Computed values

formula	symmetry	case	theory	remark	result	measured
TiNbRu2Al4	P-4m2	-	GGA-PBE	-	lattice parameter a 4.043 Å; c lattice constant 7.357 Å; D$_{calc}$ 6.225 g/cm³; avg. NN distance r$_{NN}$ 2.710 Å; mean Ru–neighbor distance (12 nearest neighbors) 2.775 Å	-
rutile titanium(IV) oxide	P4$_2$/mnm	-	GGA-PBE	-	formation enthalpy -3.0 eV per atom	formation enthalpy = -945 kJ/mol (rutile, 298 K)
6R-tantalum(IV) selenide	R3m	-	PBE+D3(BJ)	-	D$_{calc}$ 8.957 g/cm³; avg. NN distance r$_{NN}$ 2.593 Å; lattice parameter a 3.433 Å; c lattice constant 36.92 Å; mean Se–neighbor distance (3 nearest neighbors) 2.594 Å	a = 3.456 Å (6R); TaSe2 (α): density = 8.6 g/cm³
BiSbSe$_3$	-	2D form, two layers, turned 180°, Se over Se	LDA	-	calculated VBM–CBM gap 0.4 eV	-
TaS$_2$ (tantalum disulphide)	-	2D form, two layers, turned 180°, S over S	PBE+D3(BJ)	-	lattice parameter a 3.337 Å; avg. NN distance r$_{NN}$ 2.468 Å; thickness excluding van der Waals radii 9.464 Å; centre-to-centre interlayer spacing 6.374 Å	-
orthorhombic InSc$_2$N$_3$	Immm	-	WC	-	electron band mass 0.42 m₀	-
ordered AlTe$_{0.5}$Se$_{0.5}$	-	2D form, two layers, turned 180°, Se over Te	PBEsol+D3(BJ)	-	calculated minimum vertical band gap 1.688 eV	-
tetragonal BNbO$_4$	I4$_1$/amd	-	GGA-PBEsol	-	average volume per atom 9 A^3/atom	volume = 8.81 Å³/atom (diffraction)
tetragonal CrTiN$_2$	P4/nmm	4 + 4 superlattice	GGA-PBE	not the ground state; doubtful: it includes the strain energy of another functional's geometry	formation enthalpy -1.0 eV per atom	-
tetragonal SiSe$_2$ (silicon(IV) selenide)	I-42d	-	revPBE	doubtful	directionally averaged hole effective mass (harmonic mean) 0.882 m₀	-
A15 Nb$_3$Sb	-	-	WC	-	electronic DOS in a window of about ±0.4 eV centered on the Fermi energy 0.608 states/eV per atom	-
rhombohedral NbTaK$_2$O$_6$	R-3m	2 + 2 superlattice	GGA-PBE	-	D$_{calc}$ 5.696 g/cm³; avg. NN distance r$_{NN}$ 2.179 Å; lattice parameter a 5.695 Å; c lattice constant 27.90 Å; mean Nb–neighbor distance (6 nearest neighbors) 2.013 Å; mean Ta–neighbor distance (6 nearest neighbors) 2.014 Å	-
CsLu2CAs	P4mm	-	RPBE	doubtful: it includes the strain energy of another functional's geometry	formation enthalpy -0.4 eV per atom	-
trigonal CdZnAgAuMg$_2$	P3m1	2 + 2 superlattice	PW91	-	electronic DOS in a window of about ±0.4 eV centered on the Fermi energy 0.274 states/eV per atom	-
tetragonal BaSrTi$_2$O$_6$ (BST 50/50)	P4/mmm	1 + 1 superlattice	GGA-PBEsol	-	average volume per atom 12 A^3/atom	-
cubic Ta$_2$Co	Fm-3m	-	revTPSS	-	net magnetization 0.3 Bohr magnetons per atom	-
monoclinic Sn$_2$CuAu$_3$Sb$_2$	P2	2 + 2 superlattice	GGA-PBE	-	electronic DOS in a window of about ±0.4 eV centered on the Fermi energy 0.420 states/eV per atom	-
monoclinic Zr$_2$Ti$_2$SiGe	C2/m	2 + 2 superlattice	PET-OMAD-S (machine-learned potential)	-	formation enthalpy -0.7 eV per atom	-
Cr$_2$S$_2$Se	-	2D form, two layers, parallel, S over a deeper S	PBE+D3(BJ)	-	vacuum work function 5.0 eV	-
trigonal Pt$_2$SrBaAsP	P3m1	1 + 1 superlattice	PET-OMat-S (machine-learned potential)	-	average volume per atom 24 A^3/atom	-
trigonal PdAg	P3m1	4 + 4 superlattice	GGA-PBE	-	D$_{calc}$ 10.77 g/cm³; avg. NN distance r$_{NN}$ 2.820 Å; lattice parameter a 2.851 Å; c lattice constant 18.77 Å; mean Ag–neighbor distance (12 nearest neighbors) 2.889 Å; mean Pd–neighbor distance (12 nearest neighbors) 2.829 Å	-
In2PSb	R3m	-	GGA-PBEsol	-	electronic DOS in a window of about ±0.4 eV centered on the Fermi energy 0.077 states/eV per atom	-
ZnSnSe$_2$	-	2D form, two layers, turned 180°, Se over Se	PBE+D3(BJ)	-	calculated minimum vertical band gap 0.727 eV	-
InYCl$_2$	-	2D form, two layers, turned 180°, Cl over Cl	PBE+D3(BJ)	-	lattice parameter a 3.608 Å; avg. NN distance r$_{NN}$ 2.744 Å; thickness excluding van der Waals radii 15.60 Å; centre-to-centre interlayer spacing 9.554 Å	-
monoclinic MoReW$_6$	P2/m	2 + 2 superlattice	PW91	-	average volume per atom 16 A^3/atom	-
CsSnBrICl	P4/mmm	1 + 1 superlattice	GGA-PBEsol	-	formation enthalpy -1.3 eV per atom	-
Sn2Ge2SeSTe2	P4mm	1 + 1 superlattice	PBE0@PBE	doubtful: the step to a band edge, which was taken from another method's bands, may not hold here	calculated VBM–CBM gap 0.6 eV	-
rhombohedral YLaCF	R3m	1 + 1 superlattice	LDA	-	formation enthalpy -1.7 eV per atom	-
tetragonal ordered Al$_{0.5}$Ga$_{0.5}$N	P-4m2	3 + 3 superlattice	r²SCAN	-	average volume per atom 11 A^3/atom	-
orthorhombic PbSnSi$_4$Ge$_6$	Pmm2	1 + 1 superlattice	SCAN	doubtful: it includes the strain energy of another functional's geometry	formation enthalpy 0.1 eV per atom	-
trigonal LaYO$_3$ (lanthanum yttriate)	P-3m1	2 + 2 superlattice	HSE06@PBE	-	calculated VBM–CBM gap 5.8 eV	-
rhombohedral NiCoSi$_4$	R-3m	-	GGA-PBEsol	-	average volume per atom 13 A^3/atom	-